Calculated properties

hybrid DFT (HSE06) predicts that Au2AsSe (R-3m) (on the lattice of Au2SbSe) has a calculated E_g of 0.00 eV.
PBEsol+DMFT gives C6HfSi2Ti3 (P3m1, No. 156) (under uniaxial strain of +1.6% in the [11-20] direction) a calculated E_g of 0.85 eV.
r²SCAN+rVV10 gives Rh2YZn3 (P6/mmm, No. 191) a calculated E_g of 0.00 eV.
DFT (LDA) gives CoCuPt4Ru2 (P4/mmm, No. 123) (biaxially strained by -1.5% in the (001) plane) a calculated E_g of 0.00 eV.
DFT (LDA) predicts that CaO6Pb2Ti (P4mm, No. 99) (biaxially strained by +0.75% in the (001) plane) has a calculated E_g of 0.54 eV.
optPBE-vdW predicts that CoIr2Zr4 (R-3m, No. 166) has a calculated E_g of 0.00 eV.
hybrid DFT (HSE06) gives Al2MgO4 (Cmce, No. 64) a calculated E_g of 5.38 eV.
hybrid DFT (HSE06) gives rocksalt CSi a calculated E_g of 0.00 eV. Experiment gives CSi (3C) a band gap of 2.3 eV (indirect; same value listed for 0 K and room temperature).
hybrid DFT (HSE06) predicts that Al2HfTi2Zn2 (P2/m, No. 10) has a calculated E_g of 0.00 eV.
DFT-PBEsol gives La2FeGaC (P4/mmm) (on the lattice of Sc2FeGaC) a calculated E_g of 0.00 eV.
DFT (r2SCAN) gives MgPb4Se2Te3 (I4mm, No. 107) a calculated E_g of 0.78 eV.
HSE06@PBE predicts that BaCd2P2 (P-3m1) (+3% biaxial strain in the (11-20) plane, other dimensions held) has a calculated E_g of 1.08 eV. Experiment gives unstrained BaCd2P2 (P-3m1) a band gap of 1.46 eV (powder, photoluminescence).
DFT-PBEsol gives Cu4HgMgSe4Sn2Te4 (Amm2, No. 38) a calculated E_g of 0.00 eV.
PBEsol+DMFT predicts that IrMnPdTi (P42/mmc, No. 131) has a calculated E_g of 0.00 eV.
CAM-B3LYP predicts that wolframite-type MgO4W (P2/c, No. 13) has a calculated E_g of 7.94 eV. Experimentally, it has a band gap of 4.06 eV (wolframite, direct, optical absorption).
r²SCAN+rVV10 predicts that GeO3Sn (R-3, No. 148) (under uniaxial strain of -1% in the [11-20] direction) has a calculated E_g of 2.14 eV.